Calculated properties

Experiment gives CaSO4 (Cmcm) a highest zone-centre phonon of 1160 cm⁻¹ (Raman). We ran harmonic phonons in HSE06 (as a correction to r2SCAN's) on monazite-type CaSO₄ (#14) and found that its lowest zone-center optical phonon frequency (HSE06, imaginary shown as negative) is 58 cm-1, its ω_max(Γ) (HSE06, no LO-TO splitting) is 1206 cm-1, its wavenumber of the softest cell-doubling phonon with the HSE06 hybrid functional (negative when imaginary) is -24 cm-1, its HSE06 most negative phonon frequency (0 if no imaginary modes) is -24 cm-1 and its highest phonon wavenumber from the HSE06 hybrid functional is 1268 cm-1.